Within HSE, ZnIn6P5As2 (C2, monoclinic) (middle impurity pair) (remark: doubtful: it includes the strain energy of another functional's geometry) is found to have a pair binding energy (negative = bound) of 0.016 eV. When TiCo (Pm-3m) is measured, the formation enthalpy is -82.6 kJ/mol, or -0.428 eV/atom (298 K, direct synthesis calorimetry). TiCo (Cmcm, orthorhombic) was studied in GGA-PBEsol, where its enthalpy of formation equals -0.42 eV atom⁻¹. Within HSE, neutral Al on the Nb site (Al_Nb) in NbMoAlC (P6_3mc, hexagonal) (supercell of 32 atoms) is found to have a density of states within about 0.4 eV of the Fermi energy of 0.327 states/eV per atom. A Co dopant on a Mn site (Co_Mn) in alpha-PbO2-type manganese difluoride (site fraction 1/8) was studied in PBEsol+DMFT, where its long-time d-shell moment in the paramagnet (maximum over sites) equals 4.919 Bohr magnetons and its highest instantaneous on-site magnetic moment of the d electrons equals 4.927 Bohr magnetons. Within r²SCAN, Sb substituting for Pt in Tl2PtCl4Br2 (I4/mmm) (1 in 4) is found to have a total spin magnetic moment of the cell of 1 Bohr magnetons and a largest single-site spin moment (m_max) of 0.194 Bohr magnetons. A (0 0 1) slab of HfFeGe (P4/nmm, tetragonal) (film thickness 12.4 Å) was studied in GGA-PBEsol, where its surface formation energy equals 1.25 J/m^2. AlSF (P3m1) was studied in DD-PBE0, where its calculated E_gap equals 7.02 eV. A Ti dopant on an Y site (Ti_Y) (5-fold site) in La2Y2Sc2O9 (Cm, monoclinic) (site fraction 1/4) was studied in SOGGA, where its total spin magnetic moment of the cell equals 1 Bohr magnetons and its largest single-site spin moment (m_max) equals 0.119 Bohr magnetons. Within r2SCAN+SOC, a Cl dopant on a S site (Cl_S) (next to 2 Mo and 1 V) in a sheet of MoVS4 (site fraction 1/24) (remark: doubtful) is found to have a work function Φ of 5.96 eV. Within rev-vdW-DF2, Zr substituting for Sc (6-fold site) in Sc2CoSiGe (C2/m) (1 in 12) (remark: doubtful: it includes the strain energy of another functional's geometry) is found to have a substitutional energy of 0.06 eV. A (0 1 0) slab of K2HgTe2 (C2/m, monoclinic) (film thickness 10.6 Å) was studied in HSE, where its calculated E_gap equals 2.53 eV. BeSe (P4/nmm) was studied in r2SCAN+D3(BJ), where its unit-cell edge length a equals 3.621 Å and its unit-cell parameter c equals 5.620 Å. S substituting for O (site 1 of 4) in Ba2MgO3 (C2/c) (1 in 12) was studied in DFT-LDA (remark: doubtful: it includes the strain energy of another functional's geometry), where its substitutional energy equals 2.97 eV. A (1 0 1) slab of ThCr2Si2-type NdCo2P2 (film thickness 7.1 Å) was studied in GGA-PBEsol, where its net spin moment equals 0.67 Bohr magnetons per atom. La2Zn4GaAl3 (P-4m2, tetragonal) was studied in r2SCAN+SOC, where its density of states within about 0.4 eV of the Fermi energy equals 0.286 states/eV per atom. Within GGA-PBEsol, La6In2Sb (P-62m, hexagonal) is found to have a cell volume per atom of 32.0 Å^3/atom. A neutral Al interstitial (Al_i) in Sr4Mg3Al (P4/mmm, tetragonal) (32-site supercell, all Δμ = 0 relative to the elemental phases) was studied in PET-MAD-S 1.6 (machine-learned potential), where its formation energy E_f equals 0.97 eV. A (1 0 0) slab of sodium tetraiodoaluminate (I-4, tetragonal) (film thickness 10.7 Å) was studied in HISS+SOC, where its calculated E_g^dir equals 5.143 eV. Within HSE, a (010) film of SrSn2Se3 (about 11 Å thick (on the ordered crystal's own axes), with S for the outermost Se) is found to have an ionisation energy of 4.53 eV. Within MS0, Mg4Hf3ZrRh4Ga4 (P-43m, cubic) (remark: doubtful: the k-mesh, or the interpolation on it, may be too coarse) is found to have a spectral reflectance at 589 nm of 41.68 %, a real refractive index (589 nm) of 3.142 and an imaginary refractive index (589 nm) of 2.096. cesium tetrafluoroaluminate (P-62m, hexagonal) was studied in SOGGA, where its calculated maximum gap around the Fermi energy equals 7.123 eV and its calculated E_LUMO − E_HOMO equals 7.123 eV. A (1 0 0) slab of BaMgSnAs2 (Cmc2_1, orthorhombic) (film thickness 9.1 Å) was studied in r²SCAN (remark: doubtful: it includes the strain energy of another functional's geometry), where its surface formation energy equals 0.58 J/m^2. A sheet of TiSn2TaS8 was studied in HISS+SOC, where its density of states within about 0.4 eV of the Fermi energy equals 0.140 states/eV per atom. A (10-10) slab of La3AuAl3Si2 (P-62m, hexagonal) (film thickness 12.5 Å) was studied in HISS, where its density of states within about 0.2 eV of the Fermi energy equals 0.304 states/eV per atom. A sheet of AcSbOSe2 (P4/nmm, tetragonal) (1 layer thick) was studied in TASK, where its calculated E_gap equals 0.54 eV. Ca2PdPtIn (C2, monoclinic) was studied in PET-OMAD-S (machine-learned potential), where its cell volume per atom equals 22.2 Å^3/atom. Within GGA-PBEsol, Mg3YRhNi7 (R3m, rhombohedral) is found to have a density of states within about 0.4 eV of the Fermi energy of 0.911 states/eV per atom. Within TASK, a sheet of 14H-PbI2 (P3m1) (3 layers) is found to have an electron affinity χ of 2.87 eV. A Cl dopant on a S site (Cl_S) in Zr2S (P-3m1, trigonal) (site fraction 1/9) was studied in GGA-PBEsol, where its density of states within about 0.4 eV of the Fermi energy equals 0.552 states/eV per atom. A (0 0 1) slab of MgGa (Cmcm, orthorhombic) (film thickness 10.3 Å) was studied in TM, where its work function Φ equals 4.16 eV. rock-salt CrN (Fm-3m) was studied in HSE (remark: not the ground state), where its net spin moment equals 1.49 Bohr magnetons per atom. Within r2SCAN+SOC, a neutral missing Se atom (V_Se) (site 1 of 6) in PdZrMoSe6 (Cm, monoclinic) (27-site supercell, all Δμ = 0 relative to the elemental phases) (remark: doubtful: it includes the strain energy of another functional's geometry) is found to have a formation energy E_f of 1.12 eV.